Computed values

GFN1-xTB (tight binding) predicts that tetragonal GeSi3 (space group P-4m2, No. 115) (on the lattice of SnSi3) has a lowest zone-centre optic mode frequency (negative when imaginary) of 112.5 1/cm.
DFT-PBE gives ZrPtGe (space group F-43m) a density of 9.987 g/cm^3, a mean nearest-neighbour distance of 2.686 Å, a lattice parameter a of 6.203 Å and an average nearest-neighbor distance at the 4-coordinate Zr site of 2.686 Å.
MACE-MPA-0 (machine-learned potential) gives tetragonal MoPd2NiGe2 (space group P-4m2, No. 115) (-1.6% biaxial strain in the (100) plane) a strain energy of 2.916 meV per atom and an average in-plane normal stress (+ tensile, − compressive) of -2.060 GPa.
PET-OMat-S (machine-learned potential) predicts that trigonal Cs2CuScCl6 (space group P-3m1, No. 164) has a formation energy from the elements of -1.9 eV atom⁻¹.
MEAM (force field) predicts that hexagonal LiMg (space group P-6m2, No. 187) (-1.5% biaxial strain in the (10-10) plane) (remark: without LO-TO splitting) has a highest phonon wavenumber at q = 0 (without LO–TO splitting) of 246 1/cm.
rSCAN predicts that NiCu (space group Pm-3m) (remark: doubtful) has a total magnetic moment per atom of 0.1 μB/atom.
revTPSS gives tetragonal Ta2Rh (space group I4/mcm, No. 140) a density of electronic states g(E) within roughly 0.2 eV on either side of the Fermi level of 0.716 states/eV per atom.
DFT-PBE gives Cs4ZrSnI12 (space group R-3m) (+2.25% biaxial strain in the (11-20) plane, other dimensions held) (remark: doubtful) a reciprocal of the direction-averaged inverse hole effective mass of 1.106 m0.
PET-OMat-S (machine-learned potential) gives trigonal Te (+1.6% uniaxial strain along [11-20]) (remark: doubtful: it relaxed to a cell whose proportions differ from the given one's by over 8%) a strain energy of 0.305 meV per atom and a uniaxial stress (tension positive) of 0.158 GPa.
DFT-PBEsol gives cubic HgSO4 (space group F-43m, No. 216) (at 2 GPa) a computed VBM–CBM gap of 1.7 eV. In the lab, HgSO4 (Pmn21) at ambient pressure shows a band gap of 4.13 eV (298 K, UV-Vis-NIR transmittance).
MACE-MPA-0 (machine-learned potential) predicts that monoclinic HfV2TiSi8 (space group Cm, No. 8) (-0.5% biaxial strain in the (001) plane) has a cell volume per atom of 14 A^3/atom.
HSEsol gives trigonal CdZnS2 (space group P3m1, No. 156) (-4.5% biaxial strain in the (0001) plane, other dimensions held) a computed minimum direct band gap of 2.239 eV.
PBE+D4 gives cubic Cs2LiSbI6 (space group Fm-3m, No. 225) (-1.5% biaxial strain in the (001) plane) a conduction-band effective mass of 0.33 m0.
PBE+D3 gives orthorhombic RbLuSeTe (space group Pmm2, No. 25) a computed minimum direct band gap of 1.653 eV.
DFT (LDA) predicts that monoclinic Fe3IrPt3Ni (space group P2/m, No. 10) has a total magnetic moment per atom of 1.3 μB/atom.
DFT-PBEsol predicts that tetragonal Mn3Fe3Sn2N2 (space group P-4m2, No. 115) (+1.6% biaxial strain in the (100) plane, other dimensions held) has a density of electronic states g(E) within roughly 0.2 eV on either side of the Fermi level of 0.869 states/eV per atom, a spin polarization near the Fermi level of -17.64 % and a largest local spin magnetic moment μ_spin of 2.518 μB.
DFT-PBEsol predicts that trigonal GaAlPAs (space group P3m1, No. 156) (+1% biaxial strain in the (0001) plane) (remark: without LO-TO splitting) has a highest phonon wavenumber at q = 0 (without LO–TO splitting) of 422 1/cm.
vdW-DF2 predicts that In5Sb3As2 (space group I-4m2) (-1.5% biaxial strain in the (001) plane) (remark: doubtful) has a strain energy of 2.414 meV per atom.
DFT-PBE predicts that zinc-blende AlSb (remark: without LO-TO splitting) has a highest phonon wavenumber at q = 0 (without LO–TO splitting) of 304 1/cm. When it is measured, the highest zone-centre phonon is 319 cm⁻¹ (infrared reststrahlen reflectivity).
DFT-PBEsol gives fcc Co a θD from the mean sound velocity of 526.2 K. In experiments on it, the Debye temperature is 410 K (cubic).
DFT-r2SCAN predicts that trigonal AgCu2Au (space group P3m1, No. 156) has a density of electronic states g(E) within roughly 0.2 eV on either side of the Fermi level of 0.271 states/eV per atom and a mean Fermi velocity ⟨vF⟩ of 11.86 10⁵ m/s.
SevenNet-l3i5 (machine-learned potential) gives Mg2Bi (space group I4/mmm) a cell volume per atom of 26 A^3/atom.
optB86b-vdW predicts that hexagonal Mn2P (space group P-62m, No. 189) has a total magnetic moment per atom of 1.2 μB/atom.
DFT-PBE gives Co2Ir (space group I4/mmm) (at 5 GPa) a total magnetic moment per atom of 0.0 μB/atom.
PBEsol+U gives hexagonal BaSrMn2O6 (space group P-6m2, No. 187) (spins alternating (0001) planes) a largest local spin magnetic moment μ_spin of 2.916 μB.
DFT (LDA) gives monoclinic HfTiGe2 (space group P2_1/m, No. 11) (on the lattice of HfTiSi2) a density of electronic states g(E) within roughly 0.2 eV on either side of the Fermi level of 0.242 states/eV per atom.
DFT-PBEsol predicts that YIn4N5 (space group I4/m) (remark: without LO-TO splitting) has a highest phonon wavenumber at q = 0 (without LO–TO splitting) of 536 1/cm.
DFT-PBE predicts that ilmenite-type MgGeO3 has an elastic tensor component C33 of 275.8 GPa, an elastic tensor component C44 of 76.04 GPa, a VRH Poisson's ratio of 0.263, a longitudinal acoustic velocity (polycrystalline average) of 7.753 km/s, a S-wave velocity of the polycrystalline material of 4.397 km/s and a θD from the mean sound velocity of 673.5 K. In experiments on MgGeO3 (R-3), the longitudinal speed of sound is 7.97 km/s (ilmenite structure, polycrystal) and the transverse speed of sound is 4.21 km/s (ilmenite structure, polycrystal).
WC gives Bi2RuAlO6 (space group R-3) a total magnetic moment per atom of 0.1 μB/atom.
DFT-PBEsol predicts that ScF3 (space group Pm-3m) has a computed minimum direct band gap of 6.838 eV.
DFT (LDA) predicts that Cu (space group Fm-3m) (remark: doubtful) has an isotropic shear modulus μ (Hill approximation) of 65.34 GPa, a Young's modulus (Voigt–Reuss–Hill average) of 176.7 GPa, an elastic tensor component C11 of 243.7 GPa, an elastic tensor component C12 of 176.4 GPa, an elastic tensor component C44 of 101.7 GPa and a VRH Poisson's ratio of 0.352. Experiment gives it a shear modulus of 46.4 GPa (fcc), a Young's modulus of 130 GPa (fcc, 298 K), a C11 of 168 GPa (fcc, single crystal), a C12 of 123 GPa (fcc, single crystal, 298 K), a C44 of 75 GPa (from elastic measurements) and a Poisson's ratio of 0.34 (fcc, 293 K).
DFT-PBEsol predicts that tetragonal Co2SiGe (space group P4/mmm, No. 123) (+1% uniaxial strain along [110]) has a cell volume per atom of 11 A^3/atom.